DFT (PBEsol) gives Al9Cu4Co2 (P-3m1, #164) a DOS within ~0.4 eV of EF of 0.242 states/eV per atom.
PET-OMat-S+D3(BJ) (machine-learned potential) predicts that C14H12Cl6Si2 (P-1, #2) (under an applied pressure of 1.5 GPa) has an atomic volume of 12.0 A^3/atom. In experiments on C14H12Cl6Si2 (P-1) at ambient pressure, the volume is 13.78 Å³/atom (293 K, diffraction).